Compound	Space group	System	experiment	Method	Result
LiCoNbO₄	P2₁2₁2₁	-	-	r2SCAN+U	volume per atom 11.2 Å³ per atom
Ti₂Pt₂BeSi	P4mm	spin-restricted	-	r2SCAN+rVV10	volume per atom 14.7 Å³ per atom
La₂NbSiN₅	Cc	-	-	r2SCAN meta-GGA	ρ 6.32 g/cm^3; energy relative to competing phases -17 meV/atom; cohesive energy of the solid 6.30 eV atom⁻¹
YAgSe₂	P2₁2₁2₁	-	-	r2SCAN+rVV10	magnetic moment per atom 0.00 μB/atom
EuNi₄Cu	Cmmm	-	-	r2SCAN+U, with Eu²⁺ and U = 5 eV	bottom of the unoccupied 4f states (r2SCAN+U) 8.9 eV; energy position of the topmost occupied 4f state from r²SCAN+U -0.7 eV
NaCrI₃	Pnma	-	-	r2SCAN+rVV10	ρ 4.82 g/cm^3; energy relative to competing phases 53 meV/atom; cohesive energy of the solid 2.74 eV atom⁻¹; Fermi-level density of states 0.20 per eV per atom
Mg2VNi3Sb3	Imm2	-	-	r2SCAN meta-GGA	ρ 6.77 g/cm^3; energy relative to competing phases -49 meV/atom; cohesive energy of the solid 3.73 eV atom⁻¹
Sr₂VMoO₆	I4/m	-	-	r2SCAN+U	volume per atom 12.2 Å³ per atom
Li₂Ni₃F₁₂	P-1	element: Li	-	r2SCAN meta-GGA	energy relative to competing phases after complete removal of lithium 22 meV/atom
Li₂Al₂SeSCl₄	P-1	-	-	r2SCAN+rVV10	volume per atom 21.7 Å³ per atom
SrBi2Te4	R-3m	-	-	DFT (PBE)	ρ 6.45 g/cm^3; energy relative to competing phases 35 meV/atom; cohesive energy of the solid 2.97 eV atom⁻¹
Cr2RhIr	P63/mmc	-	-	r2SCAN meta-GGA	ρ 12.07 g/cm^3; energy relative to competing phases 100 meV/atom; cohesive energy of the solid 4.98 eV atom⁻¹; Fermi-level density of states 0.76 per eV per atom
Rb₂AgBiBr₆	Fm-3m	-	-	r2SCAN meta-GGA	ΔH_f -1.25 eV atom⁻¹
NaCa₄(BO₃)₃	Ama2	-	density 3.056 g/cm³ (polycrystal, X-ray density, powder X-ray diffraction)	r2SCAN meta-GGA	ρ 3.09 g/cm^3; energy relative to competing phases 3 meV/atom; cohesive energy of the solid 6.16 eV atom⁻¹
1T-Nb2CS2	P-3m1	-	-	optB86b-vdW	ΔH_f -0.99 eV atom⁻¹
Sc₃Hg₄Si	Immm	-	-	r2SCAN meta-GGA	magnetic moment per atom 0.00 μB/atom
chalcopyrite NaPN₂	-	-	volume 10.78 Å³/atom (diffraction)	r2SCAN+rVV10	volume per atom 10.7 Å³ per atom
aluminum arsenate	I4₁md	-	-	DFT (PBE)	magnetic moment per atom 0.00 μB/atom
Rb₂TaAgPo₄	C2	-	-	HSE06 hybrid DFT	calculated bandgap energy 1.55 eV
Cs₂AgAsI₆	P-3m1	-	-	r2SCAN+rVV10	magnetic moment per atom 0.00 μB/atom
HfTiV	Imma	-	-	r2SCAN meta-GGA	volume per atom 18.2 Å³ per atom
Rh₂HfSn	Fm-3m	-	-	DFT (PBE)	ρ 12.14 g/cm^3; energy relative to competing phases -34 meV/atom; cohesive energy of the solid 6.00 eV atom⁻¹; Fermi-level density of states 0.81 per eV per atom
CaPbTi2O6	R3	-	-	HSE06 hybrid DFT	calculated bandgap energy 3.53 eV
Y₃Ir₄Ga₄	Immm	-	-	DFT (PBE)	shear modulus μ 30.1 GPa; Young modulus 84 GPa
AsSeI	C2/m	-	-	r2SCAN+rVV10	magnetic moment per atom 0.00 μB/atom
Mn₃FeGaS₆	P6₃	transition: Néel	-	r2SCAN linear response	Weiss constant θ from linear-response J_ij -1059 K
strontium manganite	Pm-3m	-	-	r2SCAN+U	ΔH_f -2.51 eV atom⁻¹
CeCuSi2	Cmcm	-	-	r2SCAN meta-GGA	largest atom-resolved magnetic moment 0.88 μ_B; μ_0M 0.00 T; magnitude of the spin polarization at the Fermi level 0.0 %; energy of the lowest non-ferromagnetic order relative to the ferromagnetic state -9 meV per magnetic atom
Ba₂BN₂H₃	Cm	-	-	r2SCAN meta-GGA	volume per atom 15.8 Å³ per atom
potassium nonachlorodimolybdate(III)	R3	-	-	r2SCAN meta-GGA	calculated direct band gap 2.37 eV
PtSeS	Pca2₁	-	-	r2SCAN+rVV10	ρ 7.91 g/cm^3; energy relative to competing phases 115 meV/atom; cohesive energy of the solid 4.30 eV atom⁻¹
VWB	Cmcm	-	-	DFT (PBE)	volume per atom 11.5 Å³ per atom